According to PBEsol, rhombohedral Fe-Co-Al compound Fe₅Co₄Al (space group R3m, no. 160) has an average phonon-limited current spin polarization of 88 %, a max. current spin polarization P_max over all directions (e–ph scattering only) of 90 %, a magnitude of the average transport spin polarization (electron–phonon scattering only) of 88 % and a phonon-limited resistivity along the most conductive direction at 300 K of 4.91 μΩ-cm.

According to r²SCAN+rVV10, triclinic ReB₂S₄ (space group P1̄, no. 2) has a G-modulus of 37 GPa and a modulus of elasticity of 90 GPa.

At the PBEsol level, tetragonal TiV₃O (titanium vanadium oxide) (space group P4/mmm, no. 123) shows a magnetic moment per atom of 0.0 μ_B/atom.

According to r²SCAN, without spin-orbit coupling, over all directions, monoclinic CsV₄S₈ (cesium vanadium sulfide) (space group C2, no. 5) has a CBM effective mass of 2.28 m_0.

At the r2SCAN level, orthorhombic BeSiO₃ (space group Ibam, no. 72) shows a G-modulus of 65 GPa and a modulus of elasticity of 157 GPa.

According to r2SCAN, tetragonal ScSiSe (space group P4/nmm, no. 129) (spin-orbit: if heavy) has a lowest principal value of ρe-ph at 300 K from r2SCAN with any correction for spin-orbit interaction of 16.75 μΩ-cm, a ratio of worst-direction to best-direction resistivity in r2SCAN, after any SOC correction of 9.97, a ρph(77 K) from Ziman's resistivity formula of 2.54 μΩ-cm, a phonon-limited TCR at 300 K (r2SCAN, including any SOC correction) of 0.387 % per K, a r2SCAN Drude scattering time τ of electrons at 300 K, including any SOC correction of 8.0 fs and a plasma frequency (r2SCAN, with any SOC correction) of 5.07 eV.

According to r2SCAN, tetragonal V₅Ge₃ (vanadium germanide) (space group I4/mcm, no. 140) has a G-modulus of 113 GPa and a modulus of elasticity of 268 GPa.

At the SCAN level, AlHfNbO6 (space group P42nm) shows a magnetic moment per atom of 0.0 μ_B/atom.

According to HSE06, tetragonal Be₂TeSe (space group I4̄2d, no. 122) (temperature: 300) has a HSE06 κph(300 K) along the crystallographic c axis from the Peierls–Boltzmann equation of 47.53 W/(m K).

According to Boltzmann equation in r²SCAN+U, trigonal CuBe₂CrO₄ (copper beryllium chromium oxide) (space group P3̄m1, no. 164) (temperature: 300) (remark: without scattering by spins) has an isotropically averaged lattice contribution to the thermal conductivity at 300 K (DFT+U, r2SCAN functional) of 79.7 W/(m K), a r2SCAN+U BTE phonon thermal conductivity κph in the direction of poorest heat conduction at 300 K of 51.49 W/(m K) and a κL,max/κL,min at 300 K from the r²SCAN+U phonon BTE of 1.82.

According to r2SCAN, cubic Cu₉Zn₂Si₂ (copper zinc silicide) (space group I4̄3m, no. 217) has a G-modulus of 65 GPa and a modulus of elasticity of 170 GPa.

According to r2SCAN, monoclinic TmCuTe₂ (thulium copper telluride) (space group P2/m, no. 10) (remark: 4f moments left out) has a magnetic moment per atom of 0.0 μ_B/atom.

According to HSE06+D3, orthorhombic CdZnS₂ (cadmium zinc sulfide) (space group Pna2₁, no. 33) has a magnetic moment per atom of 0.0 μ_B/atom.

According to HSE06+D3, orthorhombic SnS (tin sulfide) (space group Pnma, no. 62) has a computed minimum direct energy gap of 1.17 eV, a volumetric mass density of 5.47 g/cm3 and a decomposition energy ΔEd (compound minus competing phases) of 9 meV per atom. When SnS (Pnma) is measured, the smallest direct gap is 1.23 eV (20 K, photoreflectance) and the density is 5.08 g/cm³ (orthorhombic).

At the r2SCAN level, rhombohedral CaY₄ReIr₂AlH₂₄ (space group R3m, no. 160) shows a G-modulus of 32 GPa and a modulus of elasticity of 82 GPa.

At the HSE06 level, SiP (space group P63/mmc) shows a min[E_CB2(k) − E_CB1(k)] for k near the CBM (HSE06, up to 5 eV) of 0.00 eV and a limited electron m*_DOS (HSE06) of 1.12 m_0.

According to r²SCAN+rVV10, alpha-KrF₂ (110) has a surface energy per unit area of 0.1 J/m².

At the r²SCAN, from the optical spectrum level, cubic Ca₃Sc₄O₈ (calcium scandium oxide) (space group P4₃32, no. 212) shows a Drude plasma frequency of 2.82 eV.

According to Boltzmann equation in r²SCAN, corundum-type Mg₄Nb₂O₉ has a relative coherence contribution to the lattice thermal conductivity at 300 K (BTE, r2SCAN) of 8.29 %, a max-to-min anisotropy ratio of the phonon thermal conductivity at 300 K from r²SCAN BTE calculations of 1.05, a minimum over directions of the r2SCAN lattice thermal conductivity (LTC) at 300 K of 7.40 W/(m K), a mean phonon Γ/ω at 300 K (r2SCAN BTE) of 1.77 % and an average κL at 300 K (BTE, r2SCAN) of 7.53 W/(m K).

At the Meep, on r²SCAN+U with the gap of HSE06 level, FeRh15O24 (space group P1) shows a wire-grid polarisation extinction ratio for 365 nm light of 39.1 dB and a wire-grid polarizer transmittance at 365 nm of 57 %.

According to r2SCAN, Sr2IrO4 (space group P-62m) has a volumetric mass density of 7.54 g/cm3, a decomposition energy ΔEd (compound minus competing phases) of 72 meV per atom and a cohesive energy of 5.28 eV atom⁻¹.

At the r2SCAN level, monoclinic AlSbO₄ (space group P2/c, no. 13) shows a compression modulus of 223 GPa.

At the r²SCAN+rVV10 level, monoclinic Zr₃OS₅ (space group Cm, no. 8) shows a computed minimum direct energy gap of 1.49 eV.

According to rev-vdW-DF2, monoclinic Sb₂Te₃ (space group C2/m, no. 12) has a magnetic moment per atom of 0.0 μ_B/atom.

According to r2SCAN, hexagonal MoTc₂C₂ (molybdenum technetium carbide) (space group P6̄m2, no. 187) has a volumetric mass density of 9.61 g/cm3, a decomposition energy ΔEd (compound minus competing phases) of 15 meV per atom, a cohesive energy of 6.78 eV atom⁻¹ and a DOS(EF) of 0.30 per eV per atom.

At the HSE06 level, MoFeSi (space group F-43m) shows a computed minimum direct energy gap of 0.97 eV and a computed SOC-corrected band gap of 0.28 eV.

At the r²SCAN+rVV10 level, Na4InGa3Bi2Sb14 (space group Pm) shows a mean atomic volume of 31 Å^3/atom.

At the PBEsol level, orthorhombic Lu-Pd-Cu compound LuPd₂Cu₂ (space group Cmmm, no. 65) shows a compression modulus of 146 GPa.

According to derived from AMSET without the carriers' screening of phonons (r²SCAN's bands fitted to HSE06's, with spin-orbit coupling), and from the phonons' Boltzmann equation (r²SCAN+U), monoclinic LiAg₃Ni₂O₆ (lithium silver nickel oxide) (space group C2/m, no. 12) (temperature: 300) has an n-type zT_max at 600 K with κ_lat extrapolated from 300 K of 0.13.

According to HSE06, trigonal BaSnTeO₆ (space group P312, no. 149) has a largest principal value of the lattice thermal conductivity tensor at 300 K (HSE06, phonon BTE) of 8.31 W/(m K).

According to Boltzmann equation in r²SCAN+rVV10, Sn2TeSe (space group R3m) has a relative coherence contribution to the lattice thermal conductivity at 300 K (BTE, r2SCAN) of 21.44 %, a max-to-min anisotropy ratio of the phonon thermal conductivity at 300 K from r²SCAN BTE calculations of 1.13, a smallest principal value of the lattice thermal conductivity tensor at 300 K from the Boltzmann transport equation with r²SCAN of 1.19 W/(m K), a mean phonon Γ/ω at 300 K (r2SCAN BTE) of 5.77 % and an average κL at 300 K (BTE, r2SCAN) of 1.29 W/(m K).

According to r²SCAN+U, monoclinic Na₁₄Cu₇Ti₅Sn₂O₂₈ (space group C2/m, no. 12) has a mean atomic volume of 11 Å^3/atom.